Calculated properties

When Ca₂Mn₇F₁₈ (P1̄, No. 2) is calculated with PBE+U, the a-axis length is 7.025 Å, the lattice constant b is 7.309 Å and the lattice constant c is 8.072 Å.
When lanthanum orthoniobate (P4̄m2, No. 115) (at 12 GPa) is calculated with DFT (PBEsol), the a-axis length is 3.543 Å, the lattice constant c is 5.530 Å, the density is 7.075 g cm⁻³, the average nearest-neighbor distance is 2.132 Å and the avg. NN distance at the La site (4 neighbors) is 2.263 Å. Experiment gives LaNbO4 (monoclinic, C2/c) at ambient pressure a density of 5.906 g/cm³ (powder, X-ray density, XRD unit cell).
We ran DFT (PBE) on KBa₄Sb₃O (I4/mcm, No. 140) (+1% axial strain in the [001] direction) and found that its a-axis length is 8.932 Å, its lattice constant c is 17.00 Å, its density is 4.747 g cm⁻³, its average nearest-neighbor distance is 2.895 Å, its shortest O–neighbor distance in the first coordination shell is 2.576 Å and its longest O–X distance (X = first-shell neighbor) is 2.576 Å. As measured, unstrained KBa4Sb3O (I4/mcm) has a = 8.824, c = 16.594 Å.
When Ni₄GeSi₃ (P2₁, No. 4) (at 4 GPa) is calculated with DFT (PBEsol), the a-axis length is 5.170 Å, the lattice constant b is 5.546 Å, the lattice constant c is 6.632 Å, the density is 6.841 g cm⁻³, the average nearest-neighbor distance is 2.267 Å and the shortest Ge–neighbor distance in the first coordination shell is 2.313 Å.
When RuCoSi2 (P4/mmm) (+3% biaxial strain in the (001) plane) is calculated with DFT (PBEsol), the a-axis length is 2.962 Å, the lattice constant c is 5.427 Å, the density is 7.541 g cm⁻³, the average nearest-neighbor distance is 2.473 Å, the shortest Ru–neighbor distance in the first coordination shell is 2.542 Å and the longest Ru–X distance (X = first-shell neighbor) is 2.962 Å.
We ran r2SCAN meta-GGA on HfZrMo₄N₆ (P312, No. 149) (+0.5% (0001) biaxial strain) and found that its a-axis length is 5.084 Å, its lattice constant c is 5.736 Å, its density is 9.538 g cm⁻³, its average nearest-neighbor distance is 2.202 Å, its shortest Zr–neighbor distance in the first coordination shell is 2.259 Å and its longest Zr–X distance (X = first-shell neighbor) is 2.259 Å.
When Fe₃GeC₂ (P6₃/mmc, No. 194) is calculated with DFT (PBE), the a-axis length is 2.962 Å and the lattice constant c is 15.73 Å.
When a 2D sheet of TaWTe₄ is calculated with DFT (PBEsol), the a-axis length is 3.555 Å, the lattice constant b is 6.164 Å, the average nearest-neighbor distance is 2.737 Å, the z_max − z_min of the atomic positions is 3.822 Å, the shortest W–neighbor distance in the first coordination shell is 2.723 Å and the longest W–X distance (X = first-shell neighbor) is 2.743 Å.
When Ga₅Al₃P₄As₄ (R3m, No. 160) (-1% (101̄0) biaxial strain) is calculated with DFT (PBEsol), the a-axis length is 3.941 Å, the lattice constant c is 76.26 Å, the density is 4.179 g cm⁻³, the average nearest-neighbor distance is 2.380 Å, the shortest As–neighbor distance in the first coordination shell is 2.411 Å and the longest As–X distance (X = first-shell neighbor) is 2.438 Å.
We ran DFT (PBEsol) on K2NiO2 (I4/mmm) (-3% biaxial strain in the (001) plane) and found that its a-axis length is 3.801 Å, its lattice constant c is 12.83 Å, its density is 3.026 g cm⁻³, its average nearest-neighbor distance is 2.093 Å, its shortest O–neighbor distance in the first coordination shell is 1.686 Å and its longest O–X distance (X = first-shell neighbor) is 1.686 Å. In the lab, unstrained K2NiO2 (I4/mmm) shows a = 3.953, c = 12.838 Å (diffraction).
When marcasite-type ruthenium diphosphide is calculated with r2SCAN meta-GGA, the a-axis length is 5.111 Å, the lattice constant b is 5.899 Å, the lattice constant c is 2.897 Å, the density is 6.199 g cm⁻³, the average nearest-neighbor distance is 2.272 Å and the shortest Ru–neighbor distance in the first coordination shell is 2.356 Å. As measured, RuP2 (Pnnm) has a = 5.117, b = 5.891, c = 2.871 Å (diffraction, on the paper's own axes) and a density of 6.256 g/cm³ (loellingite, 298 K).
When VSnSe4 (P-3m1) (-2% uniaxial strain along [11-20]) is calculated with PBE+D3(BJ), the a-axis length is 3.648 Å, the lattice constant c is 23.47 Å, the density is 6.043 g cm⁻³, the average nearest-neighbor distance is 2.600 Å, the shortest V–neighbor distance in the first coordination shell is 2.526 Å and the longest V–X distance (X = first-shell neighbor) is 2.559 Å.
We ran DFT (PBEsol) on CoCu (Cmmm, No. 65) (at 10 GPa) and found that its a-axis length is 2.581 Å, its lattice constant b is 3.966 Å, its lattice constant c is 4.091 Å, its density is 9.717 g cm⁻³, its average nearest-neighbor distance is 2.366 Å and its smallest separation between any copper atom and another atom is 2.366 Å.
When TiMoN2 (Cc) (+1.5% biaxial strain in the (100) plane) is calculated with r2SCAN meta-GGA, the a-axis length is 5.672 Å, the lattice constant b is 10.17 Å, the lattice constant c is 5.595 Å, the density is 7.070 g cm⁻³, the average nearest-neighbor distance is 2.148 Å and the shortest N–neighbor distance in the first coordination shell is 2.124 Å.
When Pb₂CuCdO₄ (P4/mmm, No. 123) (at 3 GPa) is calculated with DFT (PBE), the a-axis length is 3.824 Å, the lattice constant c is 9.023 Å, the density is 8.237 g cm⁻³, the average nearest-neighbor distance is 2.108 Å, the shortest Cd–neighbor distance in the first coordination shell is 1.977 Å and the longest Cd–X distance (X = first-shell neighbor) is 1.977 Å.
We ran DFT (PBE) on Bi2RuFeO6 (R3) and found that its a-axis length is 5.665 Å, its lattice constant c is 13.85 Å, its density is 8.683 g cm⁻³, its average nearest-neighbor distance is 2.088 Å, its shortest Fe–neighbor distance in the first coordination shell is 1.986 Å and its longest Fe–X distance (X = first-shell neighbor) is 2.185 Å.